HSE06 run on GaS in R-3m finished: calculated bandgap energy = 2.43 eV [experiment: GaS (3-layer polytype, R-3m): band gap = 2.55 eV (film, room-temperature photoluminescence)]
r²SCANh run on MoScN3 in Pmc21 finished: calculated bandgap energy = 1.73 eV
HSE06 run on HfK2Cl2I4 in C2/m, -2.4% uniaxial strain parallel to [001] finished: calculated bandgap energy = 2.98 eV
HSE06 run on copper(II) metasilicate (CuSiO3) in R-3 finished: calculated bandgap energy = 0.00 eV [experiment: CuSiO3 (dehydrated dioptase, R-3): band gap = 3.52 eV (powder, 300 K, UV-VIS reflectance)]
HSE06 run on PtNb in P2/m finished: calculated bandgap energy = 0.00 eV [experiment: PtNb (phase not stated): band gap = 0 eV (a metal, no gap)]
r²SCAN+rVV10 run on ZrNb2Mn in Immm finished: calculated bandgap energy = 0.00 eV
LDA run on Ca4PCl5 in C2/m, under uniaxial strain of +2% in the [100] direction, other dimensions fixed finished: calculated bandgap energy = 1.79 eV
LAK run on MgCaK2As2 in P-4m2 finished: calculated bandgap energy = 1.88 eV
HSE06 run on GaAl3InCuO8 in R3m finished: calculated bandgap energy = 1.44 eV
HSE12s run on Al2CuCo in Imm2 (remark: doubtful: it relaxed to a cell whose proportions differ from the given one's by over 8%) finished: calculated bandgap energy = 0.00 eV
HSE06 run on GaY3C in Pm-3m finished: calculated bandgap energy = 0.00 eV
HSE06 run on zinc-blende Si0.5Ge0.5, at 6 GPa finished: calculated bandgap energy = 1.03 eV [experiment: Si0.5Ge0.5 (alloy, amorphous): optical gap = 1.45 eV (film, hydrogenated a-Si,Ge:H, about 50 at.% Ge, glow discharge, Tauc plot)]
HSE06 run on TlTa3 in P4/mmm, at 1.5 GPa finished: calculated bandgap energy = 0.00 eV
r2SCAN run on post-perovskite MgGeO3 in Cmcm, +1.5% uniaxial strain along [010] finished: calculated bandgap energy = 3.59 eV [experiment: unstrained MgGeO3 (Pbca): optical gap = 5.68 eV (polycrystal, 295 K, diffuse reflectance)]
HISS run on RuNb2 in P-3m1, at 4 GPa finished: calculated bandgap energy = 0.00 eV
PBEsol0 run on HgCuNaGeSSe3 in P1 finished: calculated bandgap energy = 1.71 eV